DFT results

- tetragonal Hf<sub>2</sub>Au<sub>3</sub>Cu (P4mm): r²SCAN average DOS within approximately ±0.2 eV of the Fermi level 0.483 states/eV per atom, Drude ħω_p (rms average over x, y and z) 2.527 eV, ω<sub>p</sub> (basal plane) 2.706 eV, free-carrier plasma energy in the c direction 2.123 eV, direction-averaged ρλ 27.67 10⁻¹⁶ Ω m², ρλ figure of merit for basal-plane transport 23.52 10⁻¹⁶ Ω m²
- Li2H4O2BrI (Pmm2), +0.5% uniaxial strain along [001]: GW (G0W0 from r2SCAN) calculated bandgap 6.49 eV
- tetragonal SnSi<sub>3</sub> (P-4m2), at 2 GPa: PET-MAD-S 1.6 (machine-learned potential) directionally averaged lattice thermal conductivity κ<sub>L</sub> at 300 K 59.95 W/mK, lattice thermal conductivity perpendicular to the c axis at 300 K 65.43 W/mK, κ<sub>ph</sub> ∥ c at 300 K 48.98 W/mK, κ<sub>l</sub>,avg (300 K, no isotope scattering) 67.10 W/mK
- tetragonal VTl<sub>2</sub>F<sub>4</sub> (I4/mmm), +0.8% biaxial strain in the (001) plane: PBEsol+DMFT long-time d-shell moment in the paramagnet (maximum over sites) 2.957 Bohr magnetons, largest instantaneous d-shell magnetic moment 2.998 Bohr magnetons
- hexagonal Al<sub>5</sub>C<sub>3</sub>N (P6<sub>3</sub>mc), -3% biaxial strain in the (10-10) plane: r²SCAN c lattice constant 21.03 Å, mass per unit volume 3.161 g cm⁻³, mean nearest-neighbour distance 1.889 Å, minimum distance from Al to its nearest neighbors 1.807 Å, d<sub>max</sub> from Al to its first coordination shell 2.064 Å, strain perpendicular to the (10-10) plane 1.662 % [observed: unstrained Al5C3N (P63mc): density = 3.039 g/cm³ (X-ray density, X-ray diffraction); unstrained Al5C3N (hexagonal, P63mc): a = 3.287, c = 21.634 Å]
- Ba2Rh (Fm-3m): HSE06 calculated bandgap 0.00 eV
- ZnRuGa (Cmcm): GGA-PBEsol K<sub>0</sub> 162 GPa
- orthorhombic RuGa<sub>2</sub> (Fddd), at 9 GPa: r²SCAN volume per atom 13.4 Å3/atom
- tetragonal Zr<sub>2</sub>Al (I4/mcm): HISS+SOC average DOS within approximately ±0.2 eV of the Fermi level 0.756 states/eV per atom
- 2H-MoTe<sub>2</sub>: HSE12s calculated lowest direct bandgap 1.290 eV [observed: smallest direct gap = 1.06 eV (spectroscopic ellipsometry)]
- orthorhombic Cd<sub>3</sub>ZnTeS<sub>3</sub> (Pmm2): GGA-PBEsol conduction-band effective mass 0.10 mₑ
- hexagonal CaCuP (P6<sub>3</sub>/mmc): HISS lowest Γ-point phonon frequency excluding acoustic modes (imaginary reported as negative) 103.3 1/cm
- InAlGa2TeSe3 (Cm), +1.6% biaxial strain in the (100) plane: LDA volume per atom 27.0 Å3/atom
- Y3LiNiCuAl3 (P-6): HSE06 calculated bandgap 0.00 eV
- GaAl2N3 (Imm2): vdW-DF3-opt2 volume per atom 10.9 Å3/atom
- Zn2BiS (R-3m): HSE06 K<sub>0</sub> 63 GPa
- monoclinic WMo<sub>2</sub>STe<sub>4</sub>Se (Cm): HSE06 calculated bandgap 1.34 eV
- monoclinic Ta<sub>4</sub>Ge<sub>3</sub>P (C2): MACE-MPA-0 (machine-learned potential) K<sub>0</sub> 163 GPa
- rhombohedral CoSnF<sub>6</sub> (R-3): HSE06 magnetization M 0.38 μB per atom
- rhombohedral In<sub>4</sub>Se<sub>3</sub>S (R3m): r2SCAN+D3(BJ) volume per atom 28.7 Å3/atom
- VWMo2Si8 (P4/mmm): HSE06 lowest Γ-point phonon frequency excluding acoustic modes (imaginary reported as negative) 115.5 1/cm
- tetragonal Mg<sub>6</sub>CdZnSe<sub>8</sub> (P4/mmm): GGA-PBEsol (remark: doubtful) average DOS within approximately ±0.4 eV of the Fermi level 0.147 states/eV per atom
- tetragonal WRu<sub>2</sub>Ga (P4/mmm): r2SCAN+D3(BJ)-ATM+SOC average DOS within approximately ±0.2 eV of the Fermi level 0.580 states/eV per atom, ⟨v<sub>F</sub>⟩ 4.906 10⁵ m/s
- trigonal InGaTe (P3m1), -1% uniaxial strain along [0001]: GGA-PBEsol lowest Γ-point phonon frequency excluding acoustic modes (imaginary reported as negative) 74.64 1/cm